DFT results

At the r²SCAN level, ordered In$_{0.75}$Al$_{0.25}$P (space group Pm) shows a calculated lowest direct bandgap of 1.606 eV. Measurements on In0.75Al0.25P (alloy, P63mc) find a band gap of 2.05 eV (nanostructure, 300 K, cathodoluminescence).
According to LDA, ZrGeO4 (space group I41/a) (at 10 GPa) has a calculated lowest direct bandgap of 4.227 eV.
At the PBEsol level, MgZn4SeTe4 (space group R3m) (at 1 GPa) shows a calculated lowest direct bandgap of 0.787 eV.
At the PBEsol level, Zn$_{2}$Sb$_{2}$O$_{7}$ (space group C2/m) shows a calculated lowest direct bandgap of 1.839 eV.
According to HSE06, SnGeSe4 (space group C2) (-1% uniaxial strain along [100]) has a calculated lowest direct bandgap of 2.451 eV, an elastic strain energy of 0.131 meV/atom and a uniaxial stress σ (positive in tension) of -0.134 GPa.
At the PBEsol level, Na2N3I (space group P4/mbm) shows a calculated lowest direct bandgap of 3.278 eV.
According to HSE06, MgTl2Se4 (space group P-42m) has a calculated lowest direct bandgap of 1.034 eV.
At the ωB97X level, tetragonal Pt$_{2}$Rb$_{3}$KH$_{4}$ (space group No. 115) (-1.6% [100] uniaxial strain) shows a calculated lowest direct bandgap of 6.857 eV.
At the HSE06 level, LaAgCdSb$_{2}$ (space group P3m1) (at 3 gigapascals) shows a calculated lowest direct bandgap of 1.099 eV.
According to DD-RSH-CAM, RbPbIrH6 (space group P3m1) has a calculated lowest direct bandgap of 3.898 eV.
At the vdW-DF level, Cu$_{2}$ZnSiO$_{4}$ (space group C2/m) shows a calculated lowest direct bandgap of 1.451 eV.
According to HLE16, Rb$_{2}$PdF$_{6}$ (space group P$\bar{3}$m1) has a calculated lowest direct bandgap of 2.119 eV.